Simulation summary

MgYCu2 [Fm-3m]; r2SCAN; V/N 18.1 A^3/atom
SrZn2GaGe [I4mm]; PBEsol; V/N 19.5 A^3/atom
NbNiGe [F-43m]; TPSS; V/N 15.4 A^3/atom
IrInO4 [I41md]; r2SCAN; V/N 11.7 A^3/atom
kesterite Cu2ZnSnSe4 [I-4], -1% uniaxial strain along [001]; r2SCAN+D3(BJ); V/N 22.7 A^3/atom; vs lab value: unstrained Cu2ZnSnSe4 (I-42m): volume = 22.93 Å³/atom (diffraction)
Na3TaS4 [I-42m]; AM05; V/N 28.6 A^3/atom
TaMoPd2 [Cmmm]; MS-B86bl; V/N 15.4 A^3/atom
Rb3KI4 [Cmmm]; r2SCAN; V/N 49.2 A^3/atom
magnesium tetraphosphide (MgP4) [P2_1/c]; PBEsol; V/N 19.3 A^3/atom; vs lab value: volume = 19.46 Å³/atom (diffraction)
Hf2C [R-3m]; PBEsol; V/N 15.9 A^3/atom
K2ScCl5 [P4/mmm]; SCAN+rVV10; V/N 29.9 A^3/atom
1T-platinum disulfide; SevenNet-l3i5+D3(BJ) (machine-learned potential); V/N 17.7 A^3/atom; vs lab value: volume = 18.26 Å³/atom (diffraction)
Al2PAs [R3m], +2.25% biaxial strain parallel to (0001); SCAN; V/N 22.4 A^3/atom
C5P4 [R3c]; rVV10; V/N 21.1 A^3/atom
Y4InAl [P-6m2]; HSE12; V/N 27.7 A^3/atom
ZrCuSi2 [P4/nmm]; PBEsol; V/N 15.1 A^3/atom
Sc2SiTe [R-3m], +2% biaxial strain parallel to (10-10); HSE06; V/N 23.6 A^3/atom
Sc2CrAuC [P4/mmm], at 4 GPa; PBEsol; V/N 14.9 A^3/atom
ScIn2N3 [P-3m1], -1.5% biaxial strain parallel to (0001); SevenNet-0 (machine-learned potential); V/N 12.3 A^3/atom
Mg3Zr2Ru [P4/mmm]; PET-OMat-S (machine-learned potential); V/N 21.0 A^3/atom
L10 NiPt [P4/mmm]; TM; V/N 12.9 A^3/atom
GaBP2 [P-4m2]; PET-OMat-S (machine-learned potential); V/N 15.9 A^3/atom
NaBaAlH6 [F-43m]; r2SCAN; V/N 12.6 A^3/atom
L12 TiRh3; GAM; V/N 14.4 A^3/atom; vs lab value: volume = 13.96 Å³/atom (diffraction)
BaCaTe2 [R3m]; SCAN; V/N 37.9 A^3/atom
CuInSiSe4 [I-4]; HSE06; V/N 25.5 A^3/atom
PdPtGe [P63mc]; HSE06; V/N 15.8 A^3/atom
MgGeBi2 [I-42d]; B3PW91; V/N 34.5 A^3/atom
Au4Ca4BiSb3 [P-43m]; HSE06; V/N 26.3 A^3/atom
Sr3PbSe4 [P4/mmm]; r2SCAN; V/N 30.5 A^3/atom
In2GaP3 [I-4m2], -2.25% biaxial strain parallel to (001); LDA; V/N 22.5 A^3/atom
IrAsO4 [I4_1md]; PET-OMat-S (machine-learned potential); V/N 10.8 A^3/atom